SnPbMg2Li4 (R-3m, #166), -1.5% uniaxial strain along [0001] by MACE-MPA-0 (machine-learned potential) => atomic volume 18.9 Å3/atom
NaK5Se3 (P-62m, #189) by HSE03 => theoretical bandgap 1.76 eV
monoclinic GaInO3 (C2/m, #12), at 10 GPa by HSE06@PBE => theoretical smallest valence-to-conduction band gap at the same k-point 3.575 eV; vs measured: GaInO3 (β-Ga2O3 type, C2/m) at ambient pressure: band gap = 3.3 eV (approximate)
GdGaO3 (R3c) by HSE06 => largest single-site spin moment (m_max) 6.874 μ_B
TiWHf2O8 (Pm, #6), -1.6% biaxial strain in the (001) plane by PBEsol => atomic volume 11.5 Å3/atom
MgTe (F-43m) by PBE => bulk modulus B_0 34 GPa
tetragonal lithium indium oxide, +2.4% biaxial strain in the (001) plane by PET-MAD-S 1.6 (machine-learned potential) => atomic volume 11.0 Å3/atom
ReScSr2O6 (Fm-3m, #225), +1.5% biaxial strain in the (001) plane by optB86b-vdW (remark: doubtful) => magnetization M 0.08 μ_B/atom
AlB5Sb6 (Amm2) by PBE+D3(BJ) => formation enthalpy 0.92 eV atom⁻¹
lithium metaaluminate (LiAlO2) (P63/mmc, #194) by HSE06@PBE => theoretical smallest valence-to-conduction band gap at the same k-point 5.438 eV
SnZrS2Se2, ultrathin sheet by LDA (remark: doubtful) => work function Φ 6.34 eV
Pt2Mn3W3 (P-6m2, #187), +1.5% biaxial strain in the (11-20) plane by PBE => density of states within about 0.2 eV of the Fermi energy 0.958 states/eV per atom, E(ε) − E(0) 8.939 meV/atom, average in-plane stress (σ_xx + σ_yy)/2 (tensile > 0) 6.565 GPa
ZnMnS2 (Cm, #8) by PET-OMat-S (machine-learned potential) => formation enthalpy -0.68 eV atom⁻¹
Li4AgCl5 (I4/mmm) by r²SCANh => theoretical smallest valence-to-conduction band gap at the same k-point 5.244 eV
cuprous chromite (CuCrO2) (C2/m, #12), -1% biaxial strain in the (001) plane by PBEsol => atomic volume 10.4 Å3/atom; vs measured: unstrained CuCrO2 (R-3m): volume = 10.91 Å³/atom (diffraction)
rocksalt lanthanum nitride by WC => formation enthalpy -1.40 eV atom⁻¹; vs measured: formation enthalpy = -299.4 kJ/mol (298 K)
MoSSe, sheet, +2% biaxial strain in its plane by PET-OMat-S (machine-learned potential) (remark: without LO-TO splitting) => top zone-centre optical mode 423 cm⁻¹
barium aluminum niobate (Ba2AlNbO6) (Fm-3m, #225) by MACE-MPA-0 (machine-learned potential) => bulk modulus B_0 159 GPa
MnO2 (Pnnm) by PBE+D3(BJ) (remark: not the ground state) => atomic volume 9.4 Å3/atom; vs measured: MnO2 (P42/mnm): volume = 9.25 Å³/atom (diffraction)
MnFeB2 (I-4m2, #119) by PBEsol => density of states within about 0.2 eV of the Fermi energy 0.717 states/eV per atom, spin polarization around the Fermi energy -7.55 %, largest single-site spin moment (m_max) 1.595 μ_B
Li2TaNbO6 (C2) by HSE06@PBE => theoretical bandgap 5.78 eV
Cu5Mg3 (C222, #21), +2% uniaxial strain along [001] by PET-MAD-S 1.6 (machine-learned potential) => atomic volume 14.1 Å3/atom
AlInPSb (P3m1, #156), on the lattice of GaAlPSb by LDA => density of states within about 0.2 eV of the Fermi energy 0.151 states/eV per atom, mean magnitude of the group velocity on the Fermi surface 3.349 10⁵ m/s
PtFe (Pm-3m), at 7.5 GPa by SCAN => atomic volume 13.3 Å3/atom; vs measured: PtFe (P4/mmm) at ambient pressure: volume = 13.70 Å³/atom (diffraction)
NiCoRu (C2/m, #12), +1.5% uniaxial strain along [010] by r2SCAN => density of states within about 0.2 eV of the Fermi energy 1.121 states/eV per atom, spin polarization around the Fermi energy -29.82 %, largest single-site spin moment (m_max) 1.957 μ_B
MoSnS4 (P-6m2, #187), -1% biaxial strain in the (0001) plane by LDA => E(ε) − E(0) 3.161 meV/atom, average in-plane stress (σ_xx + σ_yy)/2 (tensile > 0) -2.633 GPa
zinc-blende BP (F-43m), +2.4% biaxial strain in the (001) plane, other dimensions held by PBE => E(ε) − E(0) 16.33 meV/atom, average in-plane stress (σ_xx + σ_yy)/2 (tensile > 0) 8.984 GPa
Ga2Zr3 (P4/mbm, #127) by LDA => density of states within about 0.2 eV of the Fermi energy 1.072 states/eV per atom
TiCsOSe (Pmm2, #25) by MACE-MPA-0 (machine-learned potential) (remark: doubtful: it relaxed to a cell whose proportions differ from the given one's by over 8%) => atomic volume 28.4 Å3/atom
Zn2CdS3 (P3m1, #156) by AM05+U => atomic volume 20.6 Å3/atom
ZrTiS4 (P21/m) by HSE06 => theoretical smallest valence-to-conduction band gap at the same k-point 1.333 eV
chalcopyrite CuInS2 (I-42d) by r2SCAN => theoretical density 4.748 g/cc, average nearest-neighbor distance 2.356 Å, lattice constant a 5.520 Å, lattice constant c 11.13 Å, mean S-site bond distance (CN = 4) 2.400 Å; vs measured: density = 4.75 g/cm³ (chalcopyrite), a = 5.528, c = 11.08 Å (chalcopyrite, 298 K)